Calculated properties

Compound, Space group, Case, Method, Remark, Result, experiment
(001)-oriented rock-salt hafnium mononitride surface, Fm-3m, 13.6 Å thin film, DFT-PBE, doubtful: it includes the strain energy of another functional's geometry, surface energy 1.4 J/m², -
(0001)-oriented hexagonal sodium bismuthide surface, P6_3/mmc, 9.6 Å thin film, DFT-r2SCAN, -, theoretical smallest direct gap 0.555 eV, "Na3Bi (6-layer polytype, P63/mmc): band gap = 0.07 eV (film, 3 layers, 4.5 K, scanning tunnelling spectroscopy)"
Hf3Zr3N4, Cm, -, DFT-PBE, -, density of states within about 0.4 eV of the Fermi level 0.581 states/eV per atom, -
monoclinic In3Ga2Al3PN7, Cm, -, PET-OMat-S (machine-learned potential), -, longitudinal speed of sound in a polycrystal 6.458 km/s; transverse speed of sound in a polycrystal 3.527 km/s; elastic Debye temperature 487.5 K, -
(110)-oriented tetragonal Mn2CdSi surface, P4/mmm, 3.9 Å thin film, DFT (LDA), -, magnetic moment 1.6 μB per atom, -
(100)-oriented orthorhombic ordered Ta0.25Nb0.75N surface, Imm2, 7.4 Å thin film, DFT-r2SCAN, -, work function 4.0 eV, -
CdI2-type platinum diselenide, -, "V_Pt (q = 0), biaxially strained by -1.5% in the (0001) plane, cell of 27 atoms", PBE+D3(BJ), -, mean outward shift of the defect site's first shell of neighbours -0.017 Å; largest shift of a host atom 0.042 Å, -
(100)-oriented tetragonal InGa2Sb3 surface, I-4m2, 6.6 Å thin film, PBEsol+D3(BJ), doubtful: it includes the strain energy of another functional's geometry, surface energy 0.8 J/m², -
rhombohedral ScLaBiFeO6, R3, -, DFT-PBE, not the ground state; doubtful, electron effective mass 2.92 electron masses, -
KNaAu2, P4/mmm, -, RPBE, -, density of states within about 0.2 eV of the Fermi level 0.139 states/eV per atom, -
orthorhombic WRuO4, Cmmm, -, DFT-PBE, -, density of states within about 0.2 eV of the Fermi level 0.441 states/eV per atom, -
cubic spinel zinc indate, -, "V_In (q = 0), 28-atom supercell, referenced to the pure elements", PET-OMat-S (machine-learned potential), -, formation energy 7.7 eV, -